W3V (Fm-3m) / mBEEF / atomic volume 14.8 A^3/atom
HfNiP (P-6m2), +2.4% biaxial strain in the (0001) plane / DFT (PBEsol) / atomic volume 14.4 A^3/atom
BaSrIn2 (P4/mmm) / PET-MAD-S 1.6 (machine-learned potential) / atomic volume 35.9 A^3/atom
face-centered cubic iridium, +0.8% [110] uniaxial strain / GFN1-xTB (tight binding) / atomic volume 15.3 A^3/atom; vs measured: unstrained Ir (Fm-3m): volume = 14.15 Å³/atom (diffraction)
NaCaCO3F (P-6m2) / r2SCAN meta-GGA / atomic volume 13.3 A^3/atom
Ba2AuCu (P4/mmm) / DFT-LDA / atomic volume 28.3 A^3/atom
V3IrGeSi3 (R3) / HISS / atomic volume 13.1 A^3/atom
GeClI (Pnma) / rVV10 / atomic volume 30.6 A^3/atom
Cu2GaBTe2Se2 (C2) / DFT-LDA / atomic volume 21.1 A^3/atom
Cs2Rb3KAt6 (Cm) / PET-MAD-S 1.6 (machine-learned potential) / atomic volume 58.3 A^3/atom
HfZr2S6 (P-31m) / rVV10 / atomic volume 23.0 A^3/atom
Ca3Sb2S4Te2 (R-3m) / MACE-MPA-0+D3(BJ) (machine-learned potential) / atomic volume 25.9 A^3/atom